Compound	Symmetry	Theory	Calculated least direct gap [eV]	experiment
KInSe2	No. 140	HSE06 hybrid DFT	2.72	KInSe2 (C2/c): band gap 2.71 eV (film, UV/visible spectroscopy)
Sr6Mg7H26	No. 12	HSE06 hybrid DFT	4.32	-